DFT results

formula	symmetry	case	theory	remark	result	lab value
LaYO3	P3m1	(10-10) in-plane biaxial strain of -1.5%, no out-of-plane cell relaxation	DFT-PBE	-	energy relative to the unstrained cell 5.888 meV/atom; mean in-plane stress, positive in tension -4.064 GPa	-
W5Nb	Cmmm	-	DFT-r2SCAN	-	density 17.25 g/cm³; mean distance to the nearest neighbour 2.740 Å; lattice constant a 3.185 Å; lattice constant b 4.508 Å; lattice constant c 13.57 Å; mean distance from the Nb site to its 8 nearest neighbours 2.791 Å	-
CoAl3	P4/mmm	-	MACE-MPA-0 (machine-learned potential)	-	shear modulus (Hill average) 23.23 GPa; Young's modulus (Hill average) 64.28 GPa; elastic constant C11 173.5 GPa; elastic constant C12 64.29 GPa; elastic constant C13 68.69 GPa; elastic constant C33 103.7 GPa	-
LaBiFe2O6	R3	+1.6% biaxial strain parallel to (0001)	DFT-HSE06	-	calculated band gap 2.49 eV	unstrained LaBiFe2O6 (orthorhombic perovskite, Pnma): band gap 2.17 eV (ceramic, UV-Vis-NIR diffuse reflectance)
BaSb2	P21/m	under uniaxial strain of +3% in the [010] direction	DFT-PBE	-	lattice constant a 5.192 Å; lattice constant b 4.594 Å; lattice constant c 9.453 Å; density 5.723 g/cm³; mean distance to the nearest neighbour 3.164 Å; shortest distance from Ba to its first shell of neighbours 3.549 Å	-
InGaAsP	Pmm2	-	DFT-PBE	-	density 4.819 g/cm³; mean distance to the nearest neighbour 2.486 Å; lattice constant a 4.110 Å; lattice constant b 4.138 Å; lattice constant c 5.885 Å; mean distance from the P site to its 4 nearest neighbours 2.505 Å	-
Ni2GeSi	Pmm2	+2% biaxial strain in the (001) plane	DFT-PBEsol	-	lattice constant a 3.224 Å; lattice constant b 3.277 Å; lattice constant c 4.689 Å; density 7.310 g/cm³; mean distance to the nearest neighbour 2.314 Å; shortest distance from Ni to its first shell of neighbours 2.290 Å	-
ordered Sc0.5Al0.5N	P4/mmm	+0.8% biaxial strain parallel to (110)	DFT (LDA)	without LO-TO splitting	highest zone-center phonon frequency 637 cm-1	-
ordered Ge0.5Si0.5O2	I41md	under uniaxial strain of +1% in the [110] direction	DFT-PBE	-	mean electron effective mass 0.35 m_e	-
ordered TiSi0.5Ge0.5	Pmmm	-	DFT-r2SCAN	-	formation energy -0.49 eV/atom	-
ordered Sc0.75In0.25N	C2/c	-	SevenNet-0 (machine-learned potential)	-	formation energy -1.43 eV/atom	-
Au2NiSn	Fm-3m	-	MACE-MPA-0 (machine-learned potential)	-	elastic constant C11 100.4 GPa; elastic constant C12 124.5 GPa; elastic constant C44 27.93 GPa	-
GeZr2TiO8	P-4m2	cell parameters taken from HfZr2TiO8	DFT-PBE	-	mean distance to the nearest neighbour 2.002 Å; mean distance from the Ge site to its 4 nearest neighbours 1.982 Å	-
HfSnS2Se2	Pm	+2.4% biaxial strain parallel to (100)	PBE+D3(BJ)	-	calculated band gap 0.00 eV	-
L10 NiZn	P4/mmm	-	MACE-MPA-0 (machine-learned potential)	-	formation energy -0.25 eV/atom	-
Ti3HfCN3	R3m	-	GFN1-xTB (tight binding)	-	shear modulus (Hill average) 110.5 GPa; Young's modulus (Hill average) 282.7 GPa; elastic constant C11 366.8 GPa; elastic constant C12 148.9 GPa; elastic constant C13 133.4 GPa; elastic constant C33 360.0 GPa	-
BiNiO3	R3c	ferromagnetically ordered	DFT-PBE	doubtful	largest spin moment on one atom 0.361 μB	BiNiO3 (P-1): ordered moment 1.76 μB (for Ni, 5 K, neutron powder diffraction)
Pb2SnS3	P-3m1	-	DFT-PBEsol	-	bulk modulus 61 GPa	-
α-quartz-type AlPO4	-	cell parameters taken from GaPO4	HSE06@PBE	-	calculated band gap 7.67 eV	unstrained AlPO4 (phase not stated): optical gap 8.1 eV
ZrTiO4	P-4m2	-	DFT-PBEsol	doubtful	hole mass (harmonic mean over directions) 1.541 m_e	-
PbReS2Se2	P3m1	-	PET-OMat-S (machine-learned potential)	doubtful: it includes the strain energy of another functional's geometry	formation energy 0.06 eV/atom	-
MgZn2O3	P-3m1	+3% biaxial strain parallel to (0001)	rigid-ion Morse (force field)	-	energy relative to the unstrained cell 18.10 meV/atom; mean in-plane stress, positive in tension 9.972 GPa	-
Li3AsO4	Pnma	cell parameters taken from Li3PO4	mBJ	-	calculated band gap 6.80 eV	-
Ga4P2AsSb	R3m	-	GFN1-xTB (tight binding)	doubtful: the cell is unstable against strain in DFT	bulk modulus 62 GPa	-